DFT results

Hf-Mn-Ir compound Hf3MnIr2 in Cmmm, orthorhombic
functional: r2SCAN
volume: 16.8 Å³ per atom

Zr3Ti3Si2B in P-62m, hexagonal
functional: PBE
volume: 16.7 Å³ per atom

MnP2O7 in Pa-3, cubic
functional: r2SCAN+U
volume: 12.2 Å³ per atom

BaSiB2O6 in P212121
functional: r2SCAN
volume: 11.6 Å³ per atom

lithium iron phosphide (LiFe2P2) in I4/mmm, tetragonal
functional: r2SCAN
volume: 12.6 Å³ per atom

NaHfI5 in P-1
functional: r2SCAN
volume: 41.7 Å³ per atom

LiMgB in P63/mmc
functional: r2SCAN
volume: 15.5 Å³ per atom

L10 CrPt in P4/mmm, tetragonal
functional: PBE
volume: 14.6 Å³ per atom

CaSb2O4 in I4/mmm
functional: r2SCAN+rVV10
volume: 15.2 Å³ per atom

thallium copper nickel chloride (Tl2CuNiCl6) in Cmcm, orthorhombic
functional: r2SCAN+U
volume: 23.1 Å³ per atom

actinium magnesium oxide (Ac2MgO4) in Cmce, orthorhombic
functional: HSE06
volume: 14.6 Å³ per atom

potassium metaarsenate in Pbcm, orthorhombic
functional: r2SCAN
volume: 15.1 Å³ per atom
experiment: KAsO3 (P21/c): volume = 17.18 Å³/atom (100 K, diffraction)